Simulation summary

crystal & symmetry & case & theory & remark & computed band gap [eV] & lab value \\
\hline
Ag2CoSnS4 & I-4 & +0.5% biaxial strain in the (001) plane & HSEsol & - & 1.79 & - \\
Cd2SeTe & P3m1 & - & DFT-HSE06 & - & 1.06 & - \\
cubic Na3SbO4 & P-43n & - & r²SCAN+rVV10 & - & 2.93 & - \\
Cu3Au-type InNi3 & - & +1.5% shear deformation between [001] and [110] & DFT-HSE06 & - & 0.00 & unstrained InNi3 (P63/mmc): band gap 0 eV (a metal, no gap) \\
orthorhombic InAu2Ag & Cmc2_1 & - & HISS+SOC & - & 0.00 & - \\
triclinic ordered GaSe0.75S0.25 & P1 & ordered, space group Cm, 39% unlike pairs & rVV10 & - & 0.53 & - \\
orthorhombic Ti2BN & Cmcm & uniaxial strain ∥ [010]: +1.5% & DFT-r2SCAN & - & 0.00 & - \\
monoclinic AuCuAgI2Br2 & C2 & - & GFN1-xTB (tight binding) & doubtful: it relaxed to a cell whose proportions differ from the given one's by over 8% & 0.00 & - \\
tetragonal Cu3Au5 & I4mm & - & DFT-HSE06 & - & 0.00 & - \\
hexagonal ordered MoS0.5Te1.5 & P-6m2 & ordered, space group P3m1, 12% unlike pairs & DFT (LDA) & doubtful: a label or description may not fit the structure that was computed & 0.00 & - \\
monoclinic AsSb5 & Cm & (001)-plane biaxial strain: -2.4% & SCAN & - & 0.00 & - \\
C4H6N4O3S2 & P-1 & -1% biaxial strain in the (100) plane & rVV10 & - & 3.14 & - \\
monoclinic NiCo3Ge4 & Pm & lattice fixed to that of Ir3NiGe4 & DFT-r2SCAN & - & 0.00 & - \\
orthorhombic AlB2N2Sb & Imm2 & lattice fixed to that of AlB2N2As & DFT-HSE06 & - & 0.00 & - \\
rhombohedral Ga6AuAg2Ni3Pd3 & R3 & - & DFT-HSE06 & - & 0.00 & - \\
trigonal As2PTe3 & P-3m1 & - & DFT-HSE06 & - & 0.00 & - \\